Calculations on NiMg$_{16}$Sr$_7$O$_{24}$ [P1] with PBE0 (remark: the magnetic order is undecided) yield a highest magnetic moment on any atom of 1.61 μB and a net magnetization of 0.04 T.
With r2SCAN meta-GGA, we obtain for La4ZrN4 [C2/m] (remark: the magnetic order is undecided) a highest magnetic moment on any atom of 0.06 μB, a net magnetization of 0.06 T and an absolute value of the spin polarization at E$_F$ of 21 %.
Calculations on Pu2Sn [P63/mmc] with r2SCAN meta-GGA yield a highest magnetic moment on any atom of 5.58 μB, a net magnetization of 1.68 T, an absolute value of the spin polarization at E$_F$ of 99 % and a ferromagnetic stabilization energy relative to the lowest competing magnetic order of 62 meV per magnetic atom.
With r²SCAN+U, we obtain for NaFeO2 [P41212] a highest magnetic moment on any atom of 3.70 μB, a net magnetization of 0.00 T and a ferromagnetic stabilization energy relative to the lowest competing magnetic order of -289 meV per magnetic atom. Experimentally, NaFeO2 (R-3m) has a saturation moment per atom of 1.25 μB (in a saturating field, pulsed-field magnetization to 25 T). Experimentally, NaFeO2 (β, Pna21) has an ordered moment of 4.2 μB (for Fe, 290 K).
Calculations on RuCaO$_4$ [I4$_1$/a] with r2SCAN meta-GGA yield a highest magnetic moment on any atom of 0.79 μB, a net magnetization of 0.00 T and a ferromagnetic stabilization energy relative to the lowest competing magnetic order of -12 meV per magnetic atom.
Calculations on Sn$_8$MnBa$_{15}$Te$_{24}$ [P1] with HSEsol (remark: the magnetic order is undecided) yield a highest magnetic moment on any atom of 4.56 μB and a net magnetization of 0.03 T.
With r2SCAN meta-GGA, we obtain for Au$_3$Pd$_7$Mn$_2$ [Fmmm] a highest magnetic moment on any atom of 4.27 μB, a net magnetization of 0.00 T, an absolute value of the spin polarization at E$_F$ of 0.00 % and a ferromagnetic stabilization energy relative to the lowest competing magnetic order of -18 meV per magnetic atom.
With r²SCAN+U, we obtain for Mo$_{15}$BiY$_{16}$O$_{48}$ [P$\bar{1}$] a highest magnetic moment on any atom of 1.70 μB, a net magnetization of 0.03 T and a ferromagnetic stabilization energy relative to the lowest competing magnetic order of -55 meV per magnetic atom.
Calculations on CrScSr$_2$AsO$_3$ [P4/nmm] with r2SCAN meta-GGA yield a highest magnetic moment on any atom of 3.11 μB, a net magnetization of 0.00 T, an absolute value of the spin polarization at E$_F$ of 0.00 % and a ferromagnetic stabilization energy relative to the lowest competing magnetic order of -198 meV per magnetic atom.
Calculations on Yb5Si3 [I4/mcm] with r2SCAN meta-GGA (remark: the magnetic order is undecided) yield a highest magnetic moment on any atom of 0.18 μB, a net magnetization of 0.03 T, an absolute value of the spin polarization at E$_F$ of 82 % and a ferromagnetic stabilization energy relative to the lowest competing magnetic order of 1 meV per magnetic atom.
Calculations on AlCo$_2$Fe$_2$ [R$\bar{3}$m] with r2SCAN meta-GGA yield a highest magnetic moment on any atom of 2.84 μB, a net magnetization of 1.71 T, an absolute value of the spin polarization at E$_F$ of 24 % and a ferromagnetic stabilization energy relative to the lowest competing magnetic order of 178 meV per magnetic atom.
With r²SCANh, we obtain for Na15Ba12MoAs16 [P1] (remark: the magnetic order is undecided) a highest magnetic moment on any atom of 0.72 μB and a net magnetization of 0.01 T.
With r²SCAN+U, we obtain for MoCa$_2$O$_4$ [Pbca] a highest magnetic moment on any atom of 1.06 μB, a net magnetization of 0.00 T and a ferromagnetic stabilization energy relative to the lowest competing magnetic order of -43 meV per magnetic atom.
With r2SCAN meta-GGA, we obtain for Cu$_5$Rh$_3$ [R$\bar{3}$m] (remark: the magnetic order is undecided) a highest magnetic moment on any atom of 0.30 μB, a net magnetization of 0.11 T, an absolute value of the spin polarization at E$_F$ of 32 % and a ferromagnetic stabilization energy relative to the lowest competing magnetic order of 3 meV per magnetic atom.
Calculations on FeLi$_2$BO$_4$ [C222$_1$] with HSE06 hybrid DFT yield a highest magnetic moment on any atom of 3.79 μB, a net magnetization of 0.00 T and a ferromagnetic stabilization energy relative to the lowest competing magnetic order of -8 meV per magnetic atom.
With r2SCAN meta-GGA, we obtain for A15 V3Pt [Pm-3n] a highest magnetic moment on any atom of 0.71 μB, a net magnetization of 0.00 T, an absolute value of the spin polarization at E$_F$ of 0.00 % and a ferromagnetic stabilization energy relative to the lowest competing magnetic order of -19 meV per magnetic atom.
Calculations on MnB$_{11}$S$_{12}$O$_{54}$ [P1] with r²SCAN+rVV10 (remark: the magnetic order is undecided) yield a highest magnetic moment on any atom of 3.07 μB, a net magnetization of 0.06 T and a ferromagnetic stabilization energy relative to the lowest competing magnetic order of 0.0 meV per magnetic atom.
With HSE06 hybrid DFT, we obtain for TiMoN2 [P-6m2] (remark: the magnetic order is undecided) a highest magnetic moment on any atom of 0.16 μB, a net magnetization of 0.10 T and a ferromagnetic stabilization energy relative to the lowest competing magnetic order of 7.4 meV per magnetic atom.
Calculations on double perovskite IrZnLa$_2$O$_6$ with r2SCAN meta-GGA (remark: the magnetic order is undecided) yield a highest magnetic moment on any atom of 0.47 μB, a net magnetization of 0.09 T and a ferromagnetic stabilization energy relative to the lowest competing magnetic order of 0.0 meV per magnetic atom. Experiment gives it an ordered moment of 0.87 μB (monoclinic double perovskite, for Ir, 1.8 K, neutron powder diffraction).
Calculations on Ir$_3$Mn [I4/mmm] with r2SCAN meta-GGA yield a highest magnetic moment on any atom of 3.52 μB, a net magnetization of 0.00 T, an absolute value of the spin polarization at E$_F$ of 0.00 % and a ferromagnetic stabilization energy relative to the lowest competing magnetic order of -168 meV per magnetic atom.
Calculations on NbSr$_2$O$_4$ [I4/mmm] with r2SCAN meta-GGA yield a highest magnetic moment on any atom of 0.29 μB, a net magnetization of 0.00 T, an absolute value of the spin polarization at E$_F$ of 0.00 % and a ferromagnetic stabilization energy relative to the lowest competing magnetic order of -6 meV per magnetic atom.
With r2SCAN meta-GGA, we obtain for Ta2Co3Si [P63/mmc] (remark: the magnetic order is undecided) a highest magnetic moment on any atom of 0.08 μB, a net magnetization of 0.06 T, an absolute value of the spin polarization at E$_F$ of 12 % and a ferromagnetic stabilization energy relative to the lowest competing magnetic order of 0.0 meV per magnetic atom.
Calculations on CdCu$_6$O$_8$ [Fm$\bar{3}$m] with r2SCAN meta-GGA (remark: the magnetic order is undecided) yield a highest magnetic moment on any atom of 0.45 μB, a net magnetization of 0.11 T, an absolute value of the spin polarization at E$_F$ of 28 % and a ferromagnetic stabilization energy relative to the lowest competing magnetic order of -8 meV per magnetic atom.
Calculations on WV$_{15}$P$_{64}$ [C2] with r2SCAN meta-GGA yield a highest magnetic moment on any atom of 1.71 μB and a net magnetization of 0.01 T.
With r²SCAN+U, we obtain for rutile-type cobalt difluoride a highest magnetic moment on any atom of 2.64 μB, a net magnetization of 0.00 T and a ferromagnetic stabilization energy relative to the lowest competing magnetic order of -12 meV per magnetic atom. Measurements on CoF2 (P42/mnm) find an ordered moment of 2.57 μB (for Co, at a low temperature).
With r²SCAN+rVV10, we obtain for 3R-NbS2 [R3m] a highest magnetic moment on any atom of 0.43 μB, a net magnetization of 0.00 T and a ferromagnetic stabilization energy relative to the lowest competing magnetic order of -9 meV per magnetic atom.
With r²SCANh, we obtain for Ag$_4$Ga$_3$CrS$_8$O$_{32}$ [C2/m] (remark: the magnetic order is undecided) a highest magnetic moment on any atom of 2.42 μB and a net magnetization of 0.06 T.
With r2SCAN meta-GGA, we obtain for GdClF2 [Cmcm] (remark: the magnetic order is undecided) a highest magnetic moment on any atom of 6.89 μB, a net magnetization of 1.24 T and a ferromagnetic stabilization energy relative to the lowest competing magnetic order of 0.0 meV per magnetic atom.
With r2SCAN meta-GGA, we obtain for AlCo$_4$Ge$_3$ [R3] a highest magnetic moment on any atom of 0.88 μB, a net magnetization of 0.36 T, an absolute value of the spin polarization at E$_F$ of 98 % and a ferromagnetic stabilization energy relative to the lowest competing magnetic order of 9 meV per magnetic atom.
Calculations on Co$_2$CaGe$_2$ [I4/mmm] with r2SCAN meta-GGA (remark: the magnetic order is undecided) yield a highest magnetic moment on any atom of 0.55 μB, a net magnetization of 0.00 T, an absolute value of the spin polarization at E$_F$ of 0.00 % and a ferromagnetic stabilization energy relative to the lowest competing magnetic order of -1 meV per magnetic atom.
Calculations on MnGe2Se4 [R-3m] with r²SCAN+rVV10 yield a highest magnetic moment on any atom of 3.85 μB, a net magnetization of 0.00 T, an absolute value of the spin polarization at E$_F$ of 0.00 % and a ferromagnetic stabilization energy relative to the lowest competing magnetic order of -45 meV per magnetic atom.
Calculations on CoLa$_4$Br$_5$ [C2/m] with r2SCAN meta-GGA yield a highest magnetic moment on any atom of 0.95 μB, a net magnetization of 0.00 T, an absolute value of the spin polarization at E$_F$ of 0.00 % and a ferromagnetic stabilization energy relative to the lowest competing magnetic order of -168 meV per magnetic atom.